Calculated properties

| crystal | space group | system | observed | theory | remark | result |
|---|---|---|---|---|---|---|
| orthorhombic TaNb₃Mo₃Pt intermetallic | Pmmm | - | - | DFT-r2SCAN | - | calculated VBM–CBM gap 0.0 eV |
| monoclinic MnRuBi₄ intermetallic | P2/m | - | - | MACE-MPA-0 (machine-learned potential) | not the ground state | Voigt–Reuss–Hill shear modulus 26.17 GPa; E_VRH 68.25 GPa; Poisson's ratio νH in the Hill approximation 0.304; longitudinal acoustic velocity (polycrystalline average) 2.936 km/s; transverse acoustic velocity vT in polycrystalline form 1.559 km/s; Debye characteristic temperature from elastic data 176.2 K |
| tetragonal TiVW intermetallic | I4mm | - | - | SCAN+rVV10 | - | density of states within about 0.2 eV of the Fermi energy 1.408 states/eV per atom; mean Fermi velocity ⟨vF⟩ 3.178 10⁵ m/s |
| CaZn2Ga2N4 | Cm | - | - | PBEsol+D3 | - | calculated VBM–CBM gap 1.1 eV |
| IrPtAl2 | P4/mmm | - | - | RPA@r2SCAN | - | heat of formation -1.0 eV atom⁻¹ |
| tetragonal Mg₂Sc₂Ag₃Zn intermetallic | P4̄m2 | - | - | DFT-PBEsol | - | K0 81 GPa |
| trigonal Cd₆S₃Se₂Te | P3m1 | - | - | DFT-PBEsol | - | cell volume per atom 27 A^3/atom |
| cubic Na₃TeF | Pm3̄m | -1.6% biaxial strain in the (001) plane | - | DFT-HSE06 | - | cell volume per atom 20 A^3/atom |
| tetragonal LaZn₂HgSi (lanthanum zinc mercury silicide) | I4mm | - | - | DFT-HSE06 | - | heat of formation -0.5 eV atom⁻¹ |
| Zr2HfTi3O2 | Imm2 | - | - | DFT-r2SCAN | - | crystallographic density Dx 7.206 g/cm^3; mean distance to the closest neighbouring atom 2.162 Å; a-axis length 4.726 Å; b lattice parameter 6.124 Å; lattice constant c 8.544 Å; Ti–neighbour distance averaged over the 2 closest atoms 2.097 Å |
| tetragonal CaFeMnP₂ (calcium iron manganese phosphide) | I4̄m2 | - | - | DFT-r2SCAN | - | heat of formation -0.7 eV atom⁻¹ |
| cubic MnGa₄ intermetallic | Im3̄m | at 8 GPa | - | DFT (LDA) | - | cell volume per atom 15 A^3/atom |
| Al5AsSb4 | R3m | +3% uniaxial strain along [1-100], other dimensions held | - | DFT-HSE06 | without LO-TO splitting | top zone-centre optical mode 355 cm^-1 |
| monoclinic BeZn₄Se₂Te₃ | Cm | at 1 GPa | - | DFT-PBEsol | - | cell volume per atom 24 A^3/atom |
| rhombohedral strontium zinc oxide | R3̄m | +1% biaxial strain in the (10-10) plane | unstrained SrZnO2 (Pnma): volume 13.90 Å³/atom (diffraction) | r2SCAN+D4 | - | cell volume per atom 19 A^3/atom |
| hexagonal Zr₃Ti₃Ge₂As | P6̄2m | +2% biaxial strain in the (0001) plane, other dimensions held | - | HISS | - | density of states within about 0.2 eV of the Fermi energy 0.245 states/eV per atom; strain-induced change in total energy 16.05 meV atom⁻¹; mean biaxial stress (tension positive) 6.869 GPa |
| tetragonal RhNi₄Al₅ intermetallic | P4/mmm | - | - | DFT-PBEsol | - | density of states within about 0.2 eV of the Fermi energy 0.386 states/eV per atom; Voigt–Reuss–Hill shear modulus 88.34 GPa; E_VRH 227.9 GPa; elastic stiffness constant C11 258.6 GPa; elastic stiffness constant C12 136.5 GPa; elastic stiffness constant C13 150.7 GPa |
| monoclinic NbTaC (niobium tantalum carbide) | P2₁/m | - | - | DFT-r2SCAN | - | density of states within about 0.2 eV of the Fermi energy 0.256 states/eV per atom; ħω_p (directional average) 3.404 eV; direction-averaged ρλ 23.98 10⁻¹⁶ Ω m² |
| PdTeSe | P21/m | - | - | optB86b-vdW | - | cell volume per atom 22 A^3/atom |
| tetragonal La₃LuCu₄O₄ (lanthanum lutetium copper oxide) | I4mm | - | - | DFT-PBEsol | - | cell volume per atom 18 A^3/atom |
| tetragonal BaMnAs (barium manganese arsenide) | P4/nmm | - | - | DFT-HSE06 | doubtful: it relaxed to a cell whose proportions differ from the given one's by over 8% | density of states within about 0.2 eV of the Fermi energy 0.200 states/eV per atom; spin polarisation near the Fermi level -63.74 %; Voigt–Reuss–Hill shear modulus 15.81 GPa; E_VRH 39.17 GPa; elastic stiffness constant C11 83.60 GPa; elastic stiffness constant C12 14.18 GPa |
| HfZr3Ru4Sb4 | P-43m | - | - | PET-MAD-S 1.6 (machine-learned potential) | - | transverse acoustic velocity vT in polycrystalline form 1.974 km/s; Debye characteristic temperature from elastic data 239.9 K |
| cubic Au₃TaS₄ (gold tantalum sulfide) | P4̄3m | - | - | DFT (LDA) | - | cell volume per atom 25 A^3/atom |
| trigonal RbNaPtC₂ (rubidium sodium platinum carbide) | P3m1 | - | - | DFT (LDA) | - | calculated VBM–CBM gap 0.6 eV |
| rhombohedral ordered Mg₀.₅Hg₀.₅S | R3̄m | at 6 GPa | - | DFT-r2SCAN | - | cell volume per atom 22 A^3/atom |
| tetragonal SrTiO3 | I4/mcm | +2% uniaxial strain along [100] | - | DFT-r2SCAN | - | strain-induced change in total energy 4.103 meV atom⁻¹; longitudinal stress in uniaxial tension (+) or compression (−) 5.529 GPa |
| Y3IrNi2Al3 | P-62m | - | - | PET-OMat-S (machine-learned potential) | - | elastic stiffness constant C44 45.99 GPa; Poisson's ratio νH in the Hill approximation 0.387; longitudinal acoustic velocity (polycrystalline average) 4.413 km/s; transverse acoustic velocity vT in polycrystalline form 1.897 km/s; Debye characteristic temperature from elastic data 240.4 K |
| pyrochlore Lu2Ti2O7 | Fd-3m | at 6 GPa | - | HSEsol | - | calculated direct band gap 4.314 eV |
| cubic ordered Al₀.₂₅Ga₀.₇₅Te | Pm3̄m | - | - | DFT (LDA) | - | cell volume per atom 24 A^3/atom |
| β1-Cu₃Al | Fm3̄m | +2% uniaxial strain along [001] | - | AM05 | without LO-TO splitting | top zone-centre optical mode 302 cm^-1 |
| tetragonal dizirconium silicide | I4/mcm | -0.8% biaxial strain in the (001) plane | - | DFT-HSE06 | - | density of states within about 0.2 eV of the Fermi energy 0.379 states/eV per atom; strain-induced change in total energy 2.017 meV atom⁻¹; mean biaxial stress (tension positive) -2.272 GPa |
| tetragonal germanium monoxide | P4/nmm | - | - | AFQMC | - | atomisation energy per atom 4.341 eV atom⁻¹ |